DFT results

Crystal; Symmetry; Theory; Remark; Result; observed
Ni₁₁O₁₀; P-3m1, #164; r²SCAN; -; calculated minimum vertical gap between the valence and conduction bands 1.68 eV; -
BiW₂Se₃SBr₂Cl; P1, #1; HSE; -; calculated minimum vertical gap between the valence and conduction bands 1.04 eV; -
CeZnMoO6; P21212; HSE; -; "calculated minimum vertical gap between the valence and conduction bands 3.91 eV; calculated Eg^SOC 3.73 eV; density ρ 5.68 g/cm^3; signed distance to the hull of all other phases (positive above) 146 meV per atom"; -
RbGdO₂; R-3m, #166; HSE; -; "calculated minimum vertical gap between the valence and conduction bands 5.00 eV; calculated Eg^SOC 4.93 eV"; -
RaIr₂P₂; P3₂21, #154; HSE; -; "calculated minimum vertical gap between the valence and conduction bands 0.39 eV; calculated Eg^SOC 0.24 eV"; -
orthorhombic BaCO₃; Pnma, #62; HSE; -; "calculated minimum vertical gap between the valence and conduction bands 6.28 eV; calculated Eg^SOC 6.29 eV"; -
CuGeO₃; C2/m, #12; r2SCAN+U+rVV10; -; calculated minimum vertical gap between the valence and conduction bands 2.55 eV; CuGeO3 (dehydrated dioptase type, R-3): band gap 3.47 eV (powder, 300 K, UV-VIS reflectance)
MgHgTe₂; P-4m2, #115; r2SCAN+rVV10; -; calculated minimum vertical gap between the valence and conduction bands 1.02 eV; -
TlTbS₂; P6₃/mmc, #194; r2SCAN+rVV10; 4f levels left out; calculated minimum vertical gap between the valence and conduction bands 2.75 eV; -
Hf₄TeO₁₀; P-1, #2; HSE; -; calculated minimum vertical gap between the valence and conduction bands 4.52 eV; -
SrAl₂ThO₆; Cmcm, #63; PBE0; -; "calculated minimum vertical gap between the valence and conduction bands 6.56 eV; density ρ 7.28 g/cm^3; signed distance to the hull of all other phases (positive above) 54 meV per atom"; -
Sc₂W₃O₁₂; R-3c, #167; HSE; -; "calculated minimum vertical gap between the valence and conduction bands 5.81 eV; calculated Eg^SOC 5.72 eV"; -
Ti₆Sn₄W₃MoO₃₂; P1, #1; HSE; -; "calculated minimum vertical gap between the valence and conduction bands 3.59 eV; calculated Eg^SOC 3.51 eV"; -
α-Pb₃V₂O₈; C2, #5; HSE; -; "calculated minimum vertical gap between the valence and conduction bands 4.08 eV; calculated Eg^SOC 3.89 eV"; -
CuInZrSeS₂; Cmcm, #63; HSE; -; "calculated minimum vertical gap between the valence and conduction bands 1.15 eV; calculated Eg^SOC 1.06 eV"; -
Ag₂MgP₂S₆; C2/c, #15; HSE; -; calculated minimum vertical gap between the valence and conduction bands 3.71 eV; -
Bi₂Cd₃OF₁₀; R-3m, #166; HSE; -; calculated minimum vertical gap between the valence and conduction bands 4.02 eV; -
LaLuTiO5; Pnma; HSE; -; "calculated minimum vertical gap between the valence and conduction bands 5.45 eV; density ρ 6.53 g/cm^3"; -
MgIn2Te4; P-42c; HSE; -; calculated minimum vertical gap between the valence and conduction bands 1.62 eV; -
TlOCN; Ima2, #46; HSE; -; calculated minimum vertical gap between the valence and conduction bands 3.45 eV; -
Ba₃VSe₅; Pnma, #62; HSE; -; "calculated minimum vertical gap between the valence and conduction bands 1.81 eV; calculated Eg^SOC 1.78 eV"; -
Mg₂Be₆Te₃Se₅; P1, #1; HSE; -; calculated minimum vertical gap between the valence and conduction bands 3.61 eV; -
MgRuS2; P-3m1; r²SCAN; -; calculated minimum vertical gap between the valence and conduction bands 1.03 eV; -
Cs₂S₈O₂₅; P-1, #2; HSE; -; calculated minimum vertical gap between the valence and conduction bands 6.86 eV; -